First-principles data

1. hexagonal zinc telluride in P6₃mc, hexagonal, Fe substituting for Zn, with 5.56% iron: CAM-B3LYP (remark: doubtful) theoretical largest energy gap near the Fermi level 4.877 eV; vs measured: ZnTe (P63mc): band gap 2.3 eV (nanostructure, micro-photoluminescence of single nanowires at room temperature)
2. AuAsS4 in P-1, neutral S vacancy (site 2 of 4), 36-atom cell, from the pure elements: LDA (remark: doubtful: it includes the strain energy of another functional's geometry) E_form 1.09 eV
3. ScAu3 in Pmmn: HSE03 DOS within ~0.2 eV of E_F 0.345 states/eV per atom
4. Nb3MoRu2 in P4/mmm: PET-OMat-S (machine-learned potential) volume per atom 16.4 Å^3/atom
5. FeNi2 in P-3m1, neutral Fe vacancy, 27-atom cell, Fe-rich: PET-OMat-S (machine-learned potential) E_form 1.52 eV
6. GaAlP₂(11-20) surface in R-3m, rhombohedral, film thickness 3.8 Å: r²SCAN+rVV10 ionization potential (IP) 5.27 eV
7. GeTiTe₃ in R-3, rhombohedral: rVV10 theoretical bandgap 0.00 eV
8. InGaPSb in I2₁2₁2₁, orthorhombic, As substituting for P, 1 out of 8: SevenNet-l3i5+D3(BJ) (machine-learned potential) substitution energy E_sub 0.08 eV
9. NaO in Immm, (010) surface, 9.7 Å film: HISS electron affinity (EA) 1.55 eV
10. Ca6O5F in C2/m, (010) surface, 5.1 Å film: PBEsol specific surface energy 1.63 J/m2
11. CdSnBi₂(110) surface in I-42d, tetragonal, film thickness 4.7 Å: r²SCAN+SOC (remark: doubtful: it includes the strain energy of another functional's geometry) specific surface energy 0.30 J/m2
12. In₂Al₄P₅As in P3m1, trigonal, neutral P-site vacancy (site 5 of 5), 48-atom supercell, elemental reference states: MACE-MPA-0 (machine-learned potential) E_form 1.81 eV
13. ZrAgZnSn in Pmmm, orthorhombic, Sc substituting for Zr, 1 out of 8: r²SCAN DOS within ~0.4 eV of E_F 0.340 states/eV per atom
14. Zr₃NbCu₂(101) surface in P4/mmm, tetragonal, film thickness 9.3 Å: WC DOS within ~0.2 eV of E_F 1.273 states/eV per atom
15. IrCo₁₄Ni in P4/mmm, tetragonal, Au substituting for Co (site 5 of 5), 1 out of 28: r²SCAN cell parameter a 5.042 angstrom, cell parameter along the c axis 7.133 angstrom, mean dopant-site bond length (CN = 12) 2.597 angstrom, relative change in volume per atom 1.922 %
16. InGa₃P₃Sb(11-20) surface in P3m1, trigonal, film thickness 4.0 Å: r²SCAN+rVV10+SOC (remark: doubtful: it includes the strain energy of another functional's geometry) specific surface energy 0.59 J/m2
17. VCr₂Pt₈(001) surface in Immm, orthorhombic, film thickness 11.5 Å: vdW-DF2 (remark: doubtful: it includes the strain energy of another functional's geometry) specific surface energy 1.32 J/m2
18. Au3Sn2Sb2 in C2/m, (110) surface, 4.0 Å film: BLYP vacuum work function 3.90 eV
19. β-MoB in Cmcm, Au substituting for Mo, 25% Au: r²SCAN+SOC DOS within ~0.4 eV of E_F 0.341 states/eV per atom
20. SrS3, (100) film, about 13 Å thick, with Te for the outermost S: LDA ionization potential (IP) 5.42 eV
21. Mg₄ZnSTeSe₃ in P1, triclinic: PBEsol volume per atom 25.8 Å^3/atom
22. MoPt2Si3 in Pmc21, Cu substituting for Pt (10-fold site), 1 in 8: PBEsol substitution energy E_sub 1.49 eV
23. In₂Ga₂Al₃P₇ in R3m, rhombohedral, neutral Ga-site vacancy (site 2 of 2), periodic cell with 42 atoms: optB88-vdW (remark: doubtful: the moment doesn't fit the electron count, so bands are partly filled on this k-mesh) total magnetization of the cell 2.082 μ_B, largest local spin magnetic moment μ_spin 0.239 μ_B
24. MgV2O4 in I41/amd, Nb substituting for Mg, 1 in 4: HSE06 (remark: not the ground state) total magnetization of the cell 19 μ_B, largest local spin magnetic moment μ_spin 1.872 μ_B
25. WSSe in P-6m2, hexagonal, Bi substituting for Se, with 25% bismuth: r²SCAN+D3(BJ) cell parameter a 3.231 angstrom, cell parameter along the c axis 13.13 angstrom, mean dopant-site bond length (CN = 3) 2.955 angstrom, relative change in volume per atom 3.029 %
26. CsO₂Cl(100) surface in Cmcm, orthorhombic, film thickness 9.7 Å: PBEsol+D3 electron affinity (EA) 1.96 eV
27. Cd5Zn5S8Se2 in Cm, neutral Se vacancy (site 2 of 2), 40-atom cell: r²SCAN+D3(BJ) theoretical largest energy gap near the Fermi level 1.692 eV, theoretical highest occupied to lowest unoccupied eigenvalue gap 1.692 eV
28. MgCdTe₂ in Pmn2₁, orthorhombic, neutral Mg-on-Cd antisite defect, 32-atom supercell, elemental reference states: r²SCAN E_form -0.99 eV
29. In3Ga5As8 in P1, neutral In vacancy (site 3 of 3), 32-atom cell, from the pure elements: PET-OMat-S (machine-learned potential) E_form 2.81 eV
30. Sr₃Cu₄Al₂(110) surface in C2/m, monoclinic, film thickness 12.0 Å: HSE06 vacuum work function 2.79 eV
31. YHOSe(100) surface in P2₁/m, monoclinic, film thickness 10.3 Å: r²SCAN electron affinity (EA) 2.80 eV
32. La₂Pt₄GeSi₃ in P-4m2, tetragonal, neutral Pt-on-Si antisite defect (5-fold site), periodic cell with 30 atoms: r²SCAN average outward displacement of the defect's nearest neighbors 0.256 angstrom, greatest distance moved by any host atom 0.288 angstrom